Computed values

HfWO5 (space group C2), +1.2% biaxial strain in the (100) plane by DFT-r2SCAN → energy relative to the unstrained cell 2.738 meV/atom, mean in-plane stress, positive in tension 3.332 GPa
CaCdZnS<sub>3</sub> (space group P3m1), ε<sub>biax</sub> = -1% in the (0001) plane by DFT-r2SCAN → theoretical smallest direct gap 1.924 eV
ordered Ga<sub>0.75</sub>Al<sub>0.25</sub>As (space group I-42m), ε<sub>biax</sub> = +1.5% in the (100) plane by rev-vdW-DF2 → volume 24.1 Å³ per atom
GaAl<sub>2</sub>As<sub>3</sub> (space group Imm2) by DFT-PBEsol → formation energy -0.39 eV per atom
Al3PNSb (space group P3m1) by DFT-PBE → lowest optical phonon at the zone centre (negative if imaginary) 56.48 cm⁻¹
γ-TeO<sub>2</sub>, +2.4% [100] uniaxial strain by DFT-PBE → volume 17.2 Å³ per atom; vs measured: unstrained TeO2 (P212121): volume 15.23 Å³/atom (diffraction)
ordered Sn<sub>3.5</sub>Ge<sub>1.5</sub>Pb (space group P3m1) by MACE-MPA-0 (machine-learned potential) → lowest optical phonon at the zone centre (negative if imaginary) 15.10 cm⁻¹
Si<sub>2</sub>GeN<sub>4</sub> (space group P2<sub>1</sub>/m), -1% [010] uniaxial strain by HSE06@PBE → theoretical band gap 5.31 eV
Ga<sub>4</sub>As<sub>3</sub>N (space group P-43m) by CHGNet 0.3.0 (machine-learned potential) → bulk modulus 41 GPa
ordered Hf<sub>0.5</sub>Zr<sub>0.5</sub>N (space group Pmmn) by DFT-PBE (remark: doubtful) → density of states at the Fermi level 0.301 states/eV per atom
PdNi (space group P-3m1), ε<sub>biax</sub> = -3% in the (0001) plane by MACE-MPA-0 (machine-learned potential) → energy relative to the unstrained cell 28.25 meV/atom, mean in-plane stress, positive in tension -12.31 GPa
Lu<sub>4</sub>AlNbO<sub>10</sub> (space group Cc), +4.5% (001) biaxial strain, out-of-plane dimension fixed by DFT-PBE → hole mass (harmonic mean over directions) 6.142 m_e, mean in-plane stress, positive in tension 5.977 GPa
AlB<sub>3</sub>N<sub>4</sub> (space group Imm2), under 4.5 GPa by GFN1-xTB (tight binding) → electron effective mass 1.08 electron masses
NaAuO (space group Cmme) by DFT-r2SCAN → bulk modulus 48 GPa
In<sub>5</sub>AlP<sub>6</sub> (space group P-4m2) by DFT-HSE06 → theoretical smallest direct gap 1.841 eV
PdNi<sub>3</sub>Si<sub>8</sub> (space group Cmmm) by DFT-PBE → density of states within about 0.4 eV of the Fermi level 0.306 states/eV per atom
LaOI (space group P4/nmm) by HSE06@PBE → theoretical band gap 5.13 eV; vs measured: optical gap 4.82 eV (powder, diffuse reflectance edge)
Ru<sub>4</sub>Ir<sub>3</sub> (space group P3m1), under 12 GPa by DFT-PBEsol → lattice constant a 2.679 Å, lattice constant c 29.83 Å, density 17.57 g/cm³, mean distance to the nearest neighbour 2.611 Å, shortest distance from Ru to its first shell of neighbours 2.574 Å, longest distance from Ru to its first shell of neighbours 2.679 Å
GeTiO4 (space group P-4m2) by DFT-PBEsol → volume 9.7 Å³ per atom
Ca<sub>3</sub>ZnO<sub>4</sub> (space group Pm-3m) by SCAN → hole mass (harmonic mean over directions) 1.073 m_e, energy relative to the Imm2 structure -55.69 meV/atom
WSe<sub>2</sub>, freestanding sheet by DFT-PBEsol → ionization energy 5.14 eV
ordered BaHfSe<sub>1.5</sub>Te<sub>1.5</sub> (space group P-6m2), under 2 GPa by DFT-PBE → density of states within about 0.2 eV of the Fermi level 0.288 states/eV per atom
cristobalite-type BAsO<sub>4</sub>, ε<sub>biax</sub> = -3% in the (001) plane by optB86b-vdW → theoretical smallest direct gap 4.692 eV
Na<sub>2</sub>H<sub>4</sub>NiSe<sub>2</sub>O<sub>10</sub> (space group P-1), +2% (100) biaxial strain, out-of-plane dimension fixed by DFT-PBE → mean distance to the nearest neighbour 1.562 Å, shortest distance from Se to its first shell of neighbours 1.655 Å, longest distance from Se to its first shell of neighbours 1.705 Å
ordered InP<sub>0.25</sub>Sb<sub>0.75</sub> (space group P3m1), ε<sub>biax</sub> = -1.6% in the (0001) plane by DFT (LDA) → density of states within about 0.2 eV of the Fermi level 0.058 states/eV per atom
beta-tridymite SiO<sub>2</sub>, ε<sub>biax</sub> = +1.2% in the (0001) plane by non-SCC DFTB (tight binding) → volume 16.5 Å³ per atom; vs measured: unstrained SiO2 (P63/mmc): volume 15.23 Å³/atom (diffraction)
Ba<sub>2</sub>TiRuO<sub>6</sub> (space group P4/mmm) by MACE-MPA-0 (machine-learned potential) → volume 13.3 Å³ per atom
ordered Sn<sub>0.25</sub>Si<sub>0.75</sub>O<sub>2</sub> (space group P3), ε<sub>biax</sub> = +3% in the (0001) plane by rigid-ion Morse (force field) → volume 19.4 Å³ per atom
BAl<sub>2</sub>N<sub>3</sub> (space group Immm) by DFT-r2SCAN (remark: doubtful) → electron effective mass 0.78 electron masses
CrN (space group I4/mmm) by LDA (VWN) → density of states within about 0.2 eV of the Fermi level 0.614 states/eV per atom, mean Fermi velocity 3.251 10⁵ m/s
PbTi<sub>2</sub>SnO<sub>6</sub> (space group P4/mmm) by DFT-PBE → hole mass (harmonic mean over directions) 0.381 m_e
1T-WS<sub>2</sub>, under 1 GPa by rev-vdW-DF2 → density of states within about 0.2 eV of the Fermi level 0.376 states/eV per atom, mean Fermi velocity 4.479 10⁵ m/s, enthalpy relative to the trigonal prismatic (2H) structure 289.7 meV/atom